When Co5Al4Ge (No. 123) is calculated with HISS, the electronic DOS in a window of about ±0.2 eV centered on the Fermi energy is 0.286 states/eV per atom and the largest atomic spin magnetic moment is 1.143 Bohr magnetons.

We ran hybrid DFT (HSE06) on ordered Ge0.5Si3.5C (No. 44) (+1.5% shear deformation between [010] and [001]) and found that its electronic DOS in a window of about ±0.2 eV centered on the Fermi energy is 0.043 states/eV per atom, its total energy per atom referenced to zero strain is 1.226 meV atom⁻¹ and its tangential stress is 1.671 GPa.

When MoRu3Ni2 (No. 38) is calculated with OFR2, the electronic DOS in a window of about ±0.2 eV centered on the Fermi energy is 1.047 states/eV per atom.

We ran HSE12s on Sc2CoRh3Sn2 (No. 69) (uniaxially strained by +3% along [100], zero transverse strain) and found that its electronic DOS in a window of about ±0.2 eV centered on the Fermi energy is 0.379 states/eV per atom.

We ran DFT (r2SCAN) on NaCl-type PuAs and found that its electronic DOS in a window of about ±0.2 eV centered on the Fermi energy is 2.129 states/eV per atom, its mean Fermi velocity ⟨v_F⟩ is 1.079 10⁵ m/s, its spin polarization ratio near the Fermi energy is 99.94 % and its largest atomic spin magnetic moment is 4.798 Bohr magnetons. Measurements on it find an ordered moment of 0.75 μB (for Pu, at a low temperature, by neutron diffraction, on a single crystal).

When TaVPd4Ni2 (No. 21) is calculated with DFT (PBEsol), the electronic DOS in a window of about ±0.2 eV centered on the Fermi energy is 0.548 states/eV per atom, the spin polarization ratio near the Fermi energy is 15.44 % and the largest atomic spin magnetic moment is 0.527 Bohr magnetons.

We ran LAK on Hf2Mn (No. 139) and found that its electronic DOS in a window of about ±0.2 eV centered on the Fermi energy is 1.107 states/eV per atom and its mean Fermi velocity ⟨v_F⟩ is 2.461 10⁵ m/s.

When Hf3ZnO (No. 63) is calculated with hybrid DFT (HSE06), the electronic DOS in a window of about ±0.2 eV centered on the Fermi energy is 0.376 states/eV per atom.